GGA-PBEsol run on Pt5Pd (space group P4/mmm), Fe substituting for Pd, 1 in 4 (remark: doubtful) finished: density of states within about 0.4 eV of the Fermi energy = 1.439 states/eV per atom, total spin magnetic moment of the cell = 4.597 μ_B
PBE0 run on CdS (space group Cm) finished: calculated band-gap energy = 2.81 eV; vs observed: CdS (wurtzite, P63mc): band gap 2.45 eV (direct)
GGA-PBEsol run on Co6IrPtSi4 (space group Pm, #6) finished: enthalpy of formation = -0.52 eV/atom
r²SCAN run on K3NbO2S2 (space group Fmm2, #42) finished: effective mass of electrons = 1.27 mₑ
DFT-LDA run on Al3As5Ga3N (space group Pm, #6), neutral v_Ga (site 3 of 3), 24-atom host supercell, chemical potentials taken from the elemental phases (remark: doubtful: it includes the strain energy of another functional's geometry) finished: energy of formation = 3.27 eV
r²SCAN run on As2Ni4Y (001) (space group P42/mnm, #136), 9.3-Å-thick slab finished: density of states within about 0.2 eV of the Fermi energy = 0.826 states/eV per atom
r²SCAN+SOC run on BaPt2Zn4 (space group P42/mnm), Au substituting for Pt, 1 in 8 finished: density of states within about 0.4 eV of the Fermi energy = 0.293 states/eV per atom
r²SCAN run on Pd2Te3 (11-20) (space group R-3m, #166), 4.0-Å-thick slab finished: density of states within about 0.2 eV of the Fermi energy = 0.334 states/eV per atom
GGA-PBEsol run on LaMnSi (space group P4/nmm), (100) surface, 4.0 Å film finished: work function = 2.95 eV; vs observed: LaMnSi (P4/nmm): work function 3.2 eV
PBEsol+DMFT run on paramontroseite O2V finished: largest paramagnetic-state d-shell local moment at long times = 0.707 μ_B, instantaneous d-shell moment (maximum over sites) = 1.587 μ_B, quasiparticle mass renormalization = 2.097
HSE run on RbSrCl3 (space group Pnma), (001) surface, 7.6 Å film finished: calculated E_g^dir = 5.810 eV
r²SCAN run on Ni3WZn2 (110) (space group P4/mmm, #123), 5.6-Å-thick slab finished: average nearest-neighbour interatomic distance = 2.477 angstrom, film thickness measured between the outermost atomic centers = 3.929 angstrom, shortest interatomic distance = 2.402 angstrom
r²SCAN run on CuPt7 (space group Fm-3m, #225) finished: lattice parameter a = 7.806 angstrom; vs observed: a = 7.789 Å (diffraction)
HISS run on NiPd5 (space group P4/mmm, #123) finished: magnetic moment = 0.54 μB per atom
HSE run on Pb5STe4 (space group C2/m) finished: shortest interatomic distance = 3.041 angstrom
GGA-PBEsol run on ORb2, slab model of the (10-10) surface, thickness of about 14 Å, with substitution of the outermost Rb by Cs finished: average nearest-neighbour interatomic distance = 2.689 angstrom, vertical distance between the top and bottom atoms = 13.66 angstrom, separation between a replacement atom and the closest atom in the rest of the thin film = 2.671 angstrom
HSE run on As5AuSr8 (space group I-4, #82), neutral As_i, 28-atom simulation cell finished: calculated largest gap near E_F = 1.431 eV, calculated HOMO-LUMO energy gap ΔE_HL = 0.000 eV
mTASK run on O6TaTiV2 (space group R3, #146) (remark: doubtful) finished: density of states within about 0.4 eV of the Fermi energy = 0.071 states/eV per atom, DOS spin polarization near E_F = -82.71 %, largest atomic spin magnetic moment = 2.652 μ_B
DFT-LDA run on P2RhRuSr (100) (space group I-4m2, #119), 3.9-Å-thick slab (remark: doubtful: it includes the strain energy of another functional's geometry) finished: surface energy γ = 1.69 J/m²
GGA-PBEsol run on NbNi7 (space group P-6m2, #187), Au_Ni (site 3 of 3), 1 out of 21 finished: density of states within about 0.4 eV of the Fermi energy = 1.334 states/eV per atom
HSE12 run on Co2Ni7 (space group P-31m), (11-20) surface, 4.2 Å film (remark: doubtful: the run may have ended in a false, metastable or unconverged electronic or spin state) finished: density of states within about 0.2 eV of the Fermi energy = 0.151 states/eV per atom, DOS spin polarization near E_F = 53.84 %, largest atomic spin magnetic moment = 2.244 μ_B
HSE run on Bi2Co2ScTa (space group Pmn21, #31) finished: calculated band-gap energy = 1.06 eV
r²SCAN run on AuHf (space group P4/nmm, #129) finished: enthalpy of formation = -0.60 eV/atom
SevenNet-l3i5 (machine-learned potential) run on CsH3Na2 (space group Immm, #71) finished: bulk elastic modulus = 19 GPa